[PBEsol] cubic InP [F-43m]: Poisson's ratio (Hill average) = 0.293, Vickers hardness (empirical estimate) = 4.837 GPa, longitudinal speed of sound in a polycrystal = 4.792 km/s, transverse speed of sound in a polycrystal = 2.594 km/s, elastic Debye temperature = 293.1 K; vs measured: Poisson's ratio 0.36, microindentation hardness 4.1 GPa, longitudinal speed of sound 5.16 km/s, transverse speed of sound 3.103 km/s (zincblende, 300 K, one of two shear modes), Debye temperature 321 K (zincblende, 0 K)
[LDA] zinc-blende GaAs [F-43m]: Poisson's ratio (Hill average) = 0.241, Vickers hardness (empirical estimate) = 6.931 GPa, longitudinal speed of sound in a polycrystal = 4.989 km/s, transverse speed of sound in a polycrystal = 2.914 km/s, elastic Debye temperature = 342.3 K; vs measured: Poisson's ratio 0.24, nanoindentation hardness 8.4 GPa, longitudinal speed of sound 5.15 km/s (acoustic velocity for backward Brillouin scattering), transverse speed of sound 3.35 km/s (300 K), Debye temperature 340 K (zincblende)
[PBE+D3(BJ)] zincblende GaN: Poisson's ratio (Hill average) = 0.261, Vickers hardness (empirical estimate) = 15.33 GPa, longitudinal speed of sound in a polycrystal = 7.258 km/s, transverse speed of sound in a polycrystal = 4.128 km/s, elastic Debye temperature = 602.3 K; vs measured: Knoop hardness 1830 kgf/mm² (zincblende); GaN (P63mc): Poisson's ratio 0.23 (biaxial strain, survey of literature data, x-ray lattice strain), longitudinal speed of sound 7.8 km/s (from the single-crystal elastic constants), transverse speed of sound 4.444 km/s (single crystal, average of measured single-crystal elastic constants); GaN (wurtzite, P63mc): Debye temperature 600 K
[PBEsol] galena (PbS) [Fm-3m]: Poisson's ratio (Hill average) = 0.266, longitudinal speed of sound in a polycrystal = 3.667 km/s, transverse speed of sound in a polycrystal = 2.070 km/s, elastic Debye temperature = 232.5 K; vs measured: Poisson's ratio 0.28 (rock salt, ultrasonic sound velocity), longitudinal speed of sound 3450 m/s (300 K, ultrasonic pulse-echo), transverse speed of sound 1910 m/s (NaCl type), Debye temperature 227 K (200 K, calorimetric)
[PBEsol] cubic SrCaMn2O6 [Fm-3m] (remark: not the ground state): Poisson's ratio (Hill average) = 0.258, longitudinal speed of sound in a polycrystal = 8.043 km/s, transverse speed of sound in a polycrystal = 4.596 km/s, elastic Debye temperature = 692.0 K
[PBEsol] cubic SrTiO3 [Pm-3m], on the lattice of SrFeO3: Poisson's ratio (Hill average) = 0.263, longitudinal speed of sound in a polycrystal = 8.997 km/s, transverse speed of sound in a polycrystal = 5.102 km/s, elastic Debye temperature = 761.0 K; vs measured: unstrained SrTiO3 (Pm-3m): Poisson's ratio 0.23; unstrained SrTiO3 (perovskite structure, Pm-3m): transverse speed of sound 4.78 km/s (polycrystal); unstrained SrTiO3 (perovskite, cubic, Pm-3m): longitudinal speed of sound 8.029 km/s (298 K, Hill average of single-crystal constants, ultrasonic pulse), Debye temperature 689.6 K (298 K, from elastic constants, Hill average of single-crystal constants, ultrasonic pulse)
[LDA] diamond-cubic Ge [Fd-3m], at 1.5 GPa: Poisson's ratio (Hill average) = 0.234, longitudinal speed of sound in a polycrystal = 5.213 km/s, transverse speed of sound in a polycrystal = 3.072 km/s, elastic Debye temperature = 362.3 K; vs measured: Ge (Fd-3m) at ambient pressure: Poisson's ratio 0.28, longitudinal speed of sound 5400 m/s (low frequency), transverse speed of sound 3.1 km/s (293 K), Debye temperature 374 K
[LAK] rocksalt HfC [Fm-3m]: Poisson's ratio (Hill average) = 0.186, longitudinal speed of sound in a polycrystal = 6.422 km/s, transverse speed of sound in a polycrystal = 3.990 km/s, elastic Debye temperature = 561.7 K; vs measured: Poisson's ratio 0.18 (298 K), Debye temperature 549 K (calorimetric, per gram-atom of alloy, low-temperature heat capacity)